{"compound": "B2 ScAl", "space_group": "Pm-3m, cubic", "system": "-1.5% biaxial strain parallel to (001)", "method": "MACE-MPA-0 (machine-learned potential)", "remark": "without LO-TO splitting", "highest zone-center phonon frequency [cm⁻¹]": 284}
{"compound": "cubic perovskite potassium niobate", "system": "[111] axis strained uniaxially by -1.2%", "method": "PET-MAD-S 1.6 (machine-learned potential)", "remark": "without LO-TO splitting", "highest zone-center phonon frequency [cm⁻¹]": 456, "lab value": "unstrained KNbO3 (cubic, Pm-3m): highest zone-centre phonon = 815 cm⁻¹ (1180 K, LO3 mode, IR reflectance)"}
{"compound": "rutile tungsten dioxide", "method": "r2SCAN meta-GGA", "remark": "without LO-TO splitting", "highest zone-center phonon frequency [cm⁻¹]": 730}
{"compound": "In2S3", "space_group": "R-3c", "system": "+1.6% biaxial strain in the (0001) plane", "method": "DFT (PBE)", "remark": "without LO-TO splitting", "highest zone-center phonon frequency [cm⁻¹]": 308, "lab value": "unstrained In2S3 (beta, I41/amd): highest zone-centre phonon = 368 cm⁻¹ (300 K, Raman)"}
{"compound": "Y2AlN3", "space_group": "P-3m1", "system": "at 3 GPa", "method": "DFT (PBE)", "remark": "without LO-TO splitting", "highest zone-center phonon frequency [cm⁻¹]": 626}
{"compound": "RuIrNiSi₆", "space_group": "Imm2, orthorhombic", "method": "MACE-MPA-0 (machine-learned potential)", "remark": "without LO-TO splitting", "highest zone-center phonon frequency [cm⁻¹]": 356}
{"compound": "SnCO₄", "space_group": "I-4, tetragonal", "method": "DFT (PBE)", "remark": "without LO-TO splitting", "highest zone-center phonon frequency [cm⁻¹]": 946}
{"compound": "Ti₂CoSi", "space_group": "F-43m, cubic", "method": "PET-OMat-S (machine-learned potential)", "remark": "without LO-TO splitting", "highest zone-center phonon frequency [cm⁻¹]": 327}
{"compound": "rock-salt TiC", "space_group": "Fm-3m", "method": "optB86b-vdW", "remark": "without LO-TO splitting", "highest zone-center phonon frequency [cm⁻¹]": 528}
{"compound": "InGaAs2", "space_group": "P3m1", "method": "MACE-MPA-0 (machine-learned potential)", "remark": "without LO-TO splitting", "highest zone-center phonon frequency [cm⁻¹]": 237}
{"compound": "In₂Al₄NAs₅", "space_group": "P3m1, trigonal", "method": "GFN1-xTB (tight binding)", "remark": "without LO-TO splitting", "highest zone-center phonon frequency [cm⁻¹]": 575}
{"compound": "tungsten trioxide", "space_group": "Pm-3m, cubic", "system": "+1.6% biaxial strain parallel to (001)", "method": "r2SCAN meta-GGA", "remark": "without LO-TO splitting", "highest zone-center phonon frequency [cm⁻¹]": 581}
{"compound": "Co₂PBi", "space_group": "P-6m2, hexagonal", "method": "PET-OMat-S (machine-learned potential)", "remark": "without LO-TO splitting", "highest zone-center phonon frequency [cm⁻¹]": 349}
{"compound": "HfSiGe2", "space_group": "Pm", "method": "DFT (PBE)", "remark": "without LO-TO splitting", "highest zone-center phonon frequency [cm⁻¹]": 335}
{"compound": "Li₂MgNb₂O₇", "space_group": "I4/mmm, tetragonal", "method": "DFT (PBE)", "remark": "without LO-TO splitting", "highest zone-center phonon frequency [cm⁻¹]": 805}
{"compound": "B₂PN", "space_group": "P-4m2, tetragonal", "system": "under biaxial strain of -2.4% in the (001) plane, other dimensions fixed", "method": "PET-OMat-S (machine-learned potential)", "remark": "without LO-TO splitting", "highest zone-center phonon frequency [cm⁻¹]": 927}
{"compound": "gallium telluride", "system": "freestanding sheet", "method": "PET-OMAD-S (machine-learned potential)", "remark": "without LO-TO splitting", "highest zone-center phonon frequency [cm⁻¹]": 276}
{"compound": "zirconium nitride", "space_group": "P6₃/mmc, hexagonal", "method": "r2SCAN meta-GGA", "remark": "without LO-TO splitting", "highest zone-center phonon frequency [cm⁻¹]": 623}
{"compound": "delafossite CuInO2", "space_group": "R-3m", "method": "DFT (PBEsol)", "remark": "without LO-TO splitting", "highest zone-center phonon frequency [cm⁻¹]": 656, "lab value": "highest zone-centre phonon = 678 cm⁻¹ (3-layer polytype, powder, Raman)"}
{"compound": "Fe3CoPd8", "space_group": "P2/m", "method": "PET-OMat-S (machine-learned potential)", "remark": "without LO-TO splitting", "highest zone-center phonon frequency [cm⁻¹]": 219}
{"compound": "BaSrHfTiO₆", "space_group": "F-43m, cubic", "method": "DFT (PBEsol)", "remark": "without LO-TO splitting", "highest zone-center phonon frequency [cm⁻¹]": 820}
{"compound": "Al₅PAs₄", "space_group": "R3m, rhombohedral", "method": "PET-OMat-S (machine-learned potential)", "remark": "without LO-TO splitting", "highest zone-center phonon frequency [cm⁻¹]": 430}
{"compound": "MgZnO₂", "space_group": "P4/mmm, tetragonal", "system": "+3% biaxial strain parallel to (001)", "method": "DFT (PBEsol)", "remark": "without LO-TO splitting", "highest zone-center phonon frequency [cm⁻¹]": 539}
{"compound": "AgLaTa2O7", "space_group": "P4/mmm", "method": "SevenNet-l3i5 (machine-learned potential)", "remark": "without LO-TO splitting", "highest zone-center phonon frequency [cm⁻¹]": 837}
{"compound": "magnesium orthosilicate", "space_group": "Fd-3m, cubic", "system": "[110] axis strained uniaxially by -0.8%", "method": "DFT (PBEsol)", "remark": "without LO-TO splitting", "highest zone-center phonon frequency [cm⁻¹]": 815, "lab value": "unstrained Mg2SiO4 (spinel, Fd-3m): highest zone-centre phonon = 837 cm⁻¹ (powder, micro-Raman)"}
{"compound": "TiWGe₂Si₂", "space_group": "Amm2, orthorhombic", "method": "PET-OMat-S (machine-learned potential)", "remark": "without LO-TO splitting", "highest zone-center phonon frequency [cm⁻¹]": 312}
{"compound": "beta-tin", "space_group": "I4₁/amd, tetragonal", "method": "DFT (PBEsol)", "remark": "without LO-TO splitting", "highest zone-center phonon frequency [cm⁻¹]": 133, "lab value": "highest zone-centre phonon = 125.1 cm⁻¹ (beta-Sn, body-centred tetragonal, 300 K, Raman scattering)"}
{"compound": "CdHgPBr", "space_group": "Pmm2, orthorhombic", "system": "[010] axis strained uniaxially by +1%", "method": "DFT (PBEsol)", "remark": "without LO-TO splitting", "highest zone-center phonon frequency [cm⁻¹]": 364}
{"compound": "rhenium trioxide", "space_group": "P6₃22, hexagonal", "system": "under biaxial strain of +3% in the (0001) plane, other dimensions fixed", "method": "DFT (PBE)", "remark": "without LO-TO splitting", "highest zone-center phonon frequency [cm⁻¹]": 822}
{"compound": "YScAs₂", "space_group": "P4/mmm, tetragonal", "method": "MACE-MPA-0 (machine-learned potential)", "remark": "without LO-TO splitting", "highest zone-center phonon frequency [cm⁻¹]": 222}
{"compound": "Ga₂AlSbAs₂", "space_group": "P3m1, trigonal", "method": "DFT (PBEsol)", "remark": "without LO-TO splitting", "highest zone-center phonon frequency [cm⁻¹]": 330}
{"compound": "ZrTaF₆", "space_group": "Fm-3m, cubic", "method": "SevenNet-0 (machine-learned potential)", "remark": "without LO-TO splitting", "highest zone-center phonon frequency [cm⁻¹]": 422}